First-principles data

[DFT (r2SCAN)] fluorite-type ScH2 [Fm-3m]: formation energy = -0.75 eV/atom; vs experiment: formation enthalpy -200 kJ/mol
[hybrid DFT (HSE06)] Li4(OH)3Br [P21/m]: formation energy = -1.64 eV/atom
[r2SCAN+rVV10] Ca4NH5 [Immm]: formation energy = -0.75 eV/atom
[DFT (r2SCAN)] Ti4C3Sb [R-3m]: formation energy = -0.86 eV/atom
[DFT (r2SCAN)] Mo6ZnSi [Pm-3]: formation energy = -0.17 eV/atom
[DFT (r2SCAN)] Ru2VIn [Fm-3m]: formation energy = -0.23 eV/atom
[DFT (r2SCAN)] MgGaO(PO4) [C2/c]: formation energy = -2.53 eV/atom
[DFT (r2SCAN)] Zr2Nb2C3 [C2/m]: formation energy = -0.84 eV/atom
[r2SCAN+rVV10] SnBi4Po7 [P-3m1]: formation energy = -0.16 eV/atom
[DFT (r2SCAN)] ZnInAlO4 [Cmcm]: formation energy = -2.25 eV/atom
[DFT (r2SCAN)] Co2VAl [Fm-3m]: formation energy = -0.44 eV/atom
[DFT (r2SCAN)] BaSiO3 [P-1]: formation energy = -3.21 eV/atom; vs experiment: BaSiO3 (orthorhombic, P212121): formation enthalpy -1608 kJ/mol, or -3.333 eV/atom
[DFT (r2SCAN)] Li2CaSiS4 [I-42m]: formation energy = -1.52 eV/atom
[DFT (r2SCAN)] TaS2 [P63/mmc], spin-paired calculation: formation energy = -1.20 eV/atom; vs experiment: TaS2 (P63/mmc): formation enthalpy -354 kJ/mol (powder, Kubaschewski's thermochemical tables)
[HSEsol] Bi2In2Te5 [P-3m1]: formation energy = -0.24 eV/atom
[DFT (r2SCAN)] Eu2IrGa3 [Cm]: formation energy = -0.64 eV/atom
[DFT (r2SCAN)] HfP2S6 [Fdd2]: formation energy = -0.80 eV/atom
[DFT (r2SCAN)] PtSi3P2 [P1]: formation energy = -0.46 eV/atom
[DFT-PBEsol] HfZrC [C2/m]: formation energy = -0.69 eV/atom
[DFT (r2SCAN)] vysotskite (PdS) [P42/m]: formation energy = -0.47 eV/atom; vs experiment: formation enthalpy -75 kJ/mol
[r2SCAN+U] Na4CuO3 [Cc]: formation energy = -1.30 eV/atom
[DFT (r2SCAN)] Sc2SiTe [R-3m]: formation energy = -1.07 eV/atom
[r2SCAN+U+rVV10] Ga2VO4 [Imma]: formation energy = -2.18 eV/atom
[r2SCAN+U] BiV5O10 [P1]: formation energy = -2.34 eV/atom